Simulation summary

* rock-salt CsF (Fm-3m), -0.8% uniaxial strain along [001]: rSCAN conduction-band effective mass 0.41 m₀
* Cs2SiH6 (Fm-3m, cubic): HSE06 theoretical band gap 3.42 eV
* Ca5MgS6 (C2/m, monoclinic): PBEsol V/N 21.5 Å3/atom
* TiNb2Mo3 (Cmm2, orthorhombic), +3.6% (100) biaxial strain, out-of-plane dimension fixed: r2SCAN (remark: without LO-TO splitting) top zone-centre optical mode 214 1/cm
* Cs3Ag2Cl2Br3 (I4/mmm, tetragonal), uniaxially strained by +1% along [110]: r2SCAN unit-cell parameter a 5.183 angstrom, lattice constant c 28.02 angstrom, calculated density 4.082 g/cm³, ⟨dNN⟩ 3.055 angstrom, minimum distance from Br to its nearest neighbors 2.649 angstrom, distance from bromine to the furthest atom in its first coordination sphere 3.983 angstrom
* Au2MnGeS4 (I-4, tetragonal), using the Ag2MnGeS4 cell parameters: HISS maximum local spin moment 4.541 Bohr magnetons
* MnHfBr6 (R-3, rhombohedral): r2SCAN (remark: without LO-TO splitting) top zone-centre optical mode 210 1/cm
* InBNAs (R3m, rhombohedral): vdW-DF-C09 D(E) averaged from about 0.2 eV below to about 0.2 eV above EF 0.171 states/eV per atom
* Zr3RhAl3Sn2 (P-62m, hexagonal): r2SCAN+D3(BJ) formation energy -0.63 eV/atom
* D019 MoIr3: SevenNet-0 (machine-learned potential) formation energy -0.37 eV/atom
* CdIn4P4Se (R3m), +3.6% shear strain between [1-100] and [11-20]: GW (G0W0 from r2SCAN) theoretical direct gap Eg,dir 1.104 eV
* γ-CsPbI3 (Pnma), -2.4% uniaxial strain along [100]: r2SCAN+rVV10 V/N 44.1 Å3/atom [lab value: unstrained CsPbI3 (Pnma): volume = 44.51 Å³/atom (295 K, diffraction)]
* CsKHgSe2 (I-4m2, tetragonal): r2SCAN mh* (harmonic average over directions) 0.286 m₀
* ordered PbS0.6Se0.4 (R-3m, rhombohedral), uniaxially strained by -1.5% along [0001]: BEEF-vdW V/N 28.8 Å3/atom
* InAl5P6 (R3, rhombohedral), using the InGa5P6 cell parameters: GFN1-xTB (tight binding) (remark: without LO-TO splitting) top zone-centre optical mode 367 1/cm
* Cs2SnCl5Br (I4mm, tetragonal): SCAN V/N 32.2 Å3/atom
* Cs2KInCl6 (R-3, rhombohedral): BLYP (remark: doubtful: the cell and its end members may not have kept one structure) mixing energy relative to K3InCl6 and Cs3InCl6 in the R-3 structure -13.78 meV per atom
* SrLaPd2Sb2 (P-3m1, trigonal): vdW-DF C33 67.70 GPa, C44 23.04 GPa, VRH Poisson's ratio 0.339, longitudinal sound speed in the polycrystalline material 3.583 km/s, polycrystalline transverse sound velocity 1.767 km/s, elastic-constant Debye temperature TD 194.5 K
* YSc5WO12 (P1), -2% biaxial strain in the (001) plane: HSE06 theoretical direct gap Eg,dir 4.757 eV
* ScZrInGa (P4mm, tetragonal): PBEsol softest optical mode frequency at q = 0 (negative if unstable) 94.49 1/cm, ρab (phonon-limited, 300 K) 25.82 micro-ohm cm, c-axis ρe-ph at 300 K 88.61 micro-ohm cm, λep 0.348, conduction-electron mean free path at 300 K 5.496 nm
* Mo3Au2 (I4/mmm), on the lattice of Ta3Au2: optB86b-vdW D(E) averaged from about 0.2 eV below to about 0.2 eV above EF 0.755 states/eV per atom
* cubic BaFeO3 (Pm-3m, cubic): PBEsol magnetic moment per atom 0.70 Bohr magnetons per atom [lab value: saturation moment per atom = 0.7 μB (cubic perovskite, powder, in a saturating field, magnetisation)]
* TiNbS3Se (Cm, monoclinic): r2SCAN+rVV10 mean distance d_avg of the 6 nearest atoms from the Nb site 2.489 angstrom
* NbNiCuAl (F-43m, cubic): r2SCAN D(E) averaged from about 0.2 eV below to about 0.2 eV above EF 0.531 states/eV per atom, ⟨vF⟩ 3.955 10⁵ m/s, isotropic shear modulus μ (Hill approximation) 57.14 GPa, E_Hill 155.2 GPa, C11 221.9 GPa, C12 163.0 GPa